First-principles data

* monoclinic Sn2Si4C5Ge in Cm, monoclinic, +4.5% shear strain between [010] and [100]: DFT-PBEsol calculated band-gap energy 0.00 eV
* tetragonal Cu2CdSnO4 in I4mm, tetragonal: DFT-r2SCAN heat of formation -0.86 eV/atom
* tetragonal IrPdGe in P4/nmm, tetragonal: SevenNet-0 (machine-learned potential) wavenumber of the lowest-lying optical phonon at the Brillouin zone centre (negative if imaginary) 50.00 cm^-1
* tetragonal CuVOTe in P4/nmm, tetragonal, -0.5% biaxial strain in the (001) plane: DFT-PBE DOS near EF (about ±0.2 eV) 0.442 states/eV per atom, near-EF spin polarization 76.20 %, largest local magnetic moment (spin contribution) 1.925 Bohr magnetons
* Hf3Nb3CN5 in P4mm: rev-vdW-DF2 DOS near EF (about ±0.4 eV) 0.384 states/eV per atom
* hexagonal BP (boron phosphide) in P63/mmc, hexagonal: optB88-vdW cell volume per atom 16.4 A^3/atom [experiment: BP (F-43m): volume = 11.68 Å³/atom (diffraction)]
* orthorhombic GaAlAsSb in Pmm2, orthorhombic: SevenNet-0+D3(BJ) (machine-learned potential) (remark: without LO-TO splitting) top zone-centre optical mode 313 cm^-1
* In2AlAsSb2 in Cm: DFT-PBEsol average distance from the As site to its 4 nearest neighbors 2.608 Å
* tetragonal CuMnSb in I-4m2, tetragonal, +2% uniaxial strain along [110]: PET-OMat-S (machine-learned potential) cell volume per atom 19.1 A^3/atom
* monoclinic GeSi4 in Cm, monoclinic, +0.5% biaxial strain in the (100) plane: Tersoff (force field) cell volume per atom 20.7 A^3/atom
* tetragonal Al2PAs in P-4m2, tetragonal: DFT-HSE06 calculated minimum direct band gap 2.271 eV
* orthorhombic BaSrTiPbO6 in Pmm2, orthorhombic, +0.8% biaxial strain in the (001) plane: DFT-r2SCAN cell volume per atom 14.2 A^3/atom
* rhombohedral CuTaO3 in R-3c, rhombohedral: DFT-PBE (remark: doubtful) one-third of the trace of the high-frequency dielectric tensor 9.424, mean long-wavelength refractive index 3.070
* cubic YHfFe4 in F-43m, cubic: DFT (LDA) net magnetization 0.94 μB per atom
* PtNiAl2 in Pmn21, -4.5% uniaxial strain along [010], other dimensions held: DFT-PBE average nearest-neighbor distance 2.505 Å, min. Al–1NN distance 2.469 Å, longest center-to-vertex distance in the Al coordination polyhedron 2.824 Å
* cubic Cs2PbClF6 in Fm-3m, cubic: PET-MAD-S 1.6 (machine-learned potential) heat of formation -2.20 eV/atom
* orthorhombic Li5PS4Cl2 in Amm2, orthorhombic, -0.5% biaxial strain in the (001) plane: DFT-PBE cell volume per atom 18.9 A^3/atom
* monoclinic Ti3PtSi4 in Pm, monoclinic, +2% biaxial strain in the (001) plane: DFT-PBEsol a-axis lattice constant 5.022 Å, b-axis lattice constant 3.789 Å, c lattice constant 6.164 Å, theoretical density 6.393 g/cc, average nearest-neighbor distance 2.494 Å, min. Si–1NN distance 2.464 Å
* Bi in P4/nmm: DFT-PBEsol DOS near EF (about ±0.4 eV) 0.569 states/eV per atom
* Hf2GeTiO8 in P-42m: r²SCAN+rVV10 (remark: doubtful: it includes the strain energy of another functional's geometry) heat of formation -3.31 eV/atom
* monoclinic HfPtS4 in P2/m, monoclinic, -0.8% biaxial strain in the (001) plane: LDA (VWN) (remark: doubtful: it includes the strain energy of another functional's geometry) energy difference ΔE with respect to the unstrained lattice -1.506 meV/atom
* Li6NBr3 in I4/m: HSE06@PBE calculated minimum direct band gap 3.502 eV
* tetragonal Ga2Al3As5 in I-4m2, tetragonal, -0.8% biaxial strain in the (001) plane: revPBE+D3(BJ) calculated band-gap energy 1.37 eV
* monoclinic Ca2VN3 in C2/c, monoclinic, +1.5% biaxial strain in the (001) plane: DFT-PBEsol (remark: without LO-TO splitting) top zone-centre optical mode 920 cm^-1
* Ga4Al3Sb7 in R3m: DFT-r2SCAN a-axis lattice constant 4.353 Å, c lattice constant 74.50 Å, theoretical density 4.939 g/cc, average nearest-neighbor distance 2.660 Å
* orthorhombic WMoO6 in Pmm2, orthorhombic, +1.5% uniaxial strain along [100]: DFT-PBE energy difference ΔE with respect to the unstrained lattice 3.947 meV/atom, applied uniaxial stress (σ > 0 for tension) 5.954 GPa
* monoclinic Ti4Ir7Co in C2/m, monoclinic: DFT-r2SCAN DOS near EF (about ±0.4 eV) 1.180 states/eV per atom
* monoclinic HfSSe in C2/m, monoclinic, at 6 GPa: PET-MAD-S 1.6+D3(BJ) (machine-learned potential) wavenumber of the lowest-lying optical phonon at the Brillouin zone centre (negative if imaginary) 59.51 cm^-1
* SnGeSe4 in P21/c, +0.8% uniaxial strain along [010]: PET-OMat-S (machine-learned potential) cell volume per atom 27.8 A^3/atom
* tetragonal Mg2SSe in P-4m2, tetragonal, +2% biaxial strain in the (001) plane: DFT-HSE06 calculated band-gap energy 3.82 eV
* tetragonal SrZrO3 in I4/mcm, +2.4% biaxial strain in the (001) plane, other dimensions held: CHGNet 0.3.0+D3(BJ) (machine-learned potential) energy difference ΔE with respect to the unstrained lattice 14.39 meV/atom, average in-plane normal stress (+ tensile, − compressive) 6.719 GPa
* TaNbC2 in P-6: PET-OMat-S (machine-learned potential) heat of formation -0.16 eV/atom